r²SCAN+D4 run on BiSbOS₂ [P4/nmm, no. 129], substitutional phosphorus on the sulfur site (P(S)) (1-fold site), 25% P doping (remark: doubtful: the moment doesn't fit the electron count, so bands are partly filled on this k-mesh) finished: total spin magnetic moment of the cell = 0.673 μB, maximum spin magnetic moment on a single atom = 0.302 μB
r2SCAN meta-GGA run on CdZn5S4Te2 [P3m1], Se substituting for Te (site 1 of 2), 1 in 8 finished: substitutional energy = -0.79 eV
GGA-PBEsol run on Au₃Cu₇ [P-1, no. 2] finished: average DOS within approximately ±0.4 eV of the Fermi level = 0.289 states/eV per atom
r2SCAN meta-GGA run on Ta₂NbIn₂Se₆(10-11) surface [R32, no. 155], 10.1 Å thick film finished: work function Φ = 4.27 eV
r2SCAN meta-GGA run on La2PdIn2 [C2/m], (001) surface, 11.3 Å film finished: surface energy γ = 0.80 J/m²
GGA-PBEsol run on uranium sesquinitride(10-11) surface [P-3m1, no. 164], 8.3 Å thick film finished: average DOS within approximately ±0.2 eV of the Fermi level = 1.394 states/eV per atom, spin polarization around the Fermi energy = 82.00 %, maximum spin magnetic moment on a single atom = 1.280 μB
HSE06 hybrid DFT run on Mo3S2Se4, neutral S vacancy (site 1 of 2) in a sheet, 27-atom cell (remark: doubtful) finished: electron affinity χ = 4.09 eV
r2SCAN meta-GGA run on Sr3GeO [Pnma] finished: lattice parameter a = 7.152 Å, b-axis lattice constant = 10.11 Å, unit-cell edge length c = 7.134 Å [measured: a = 7.133, b = 10.097, c = 7.145 Å (diffraction, on the paper's own axes)]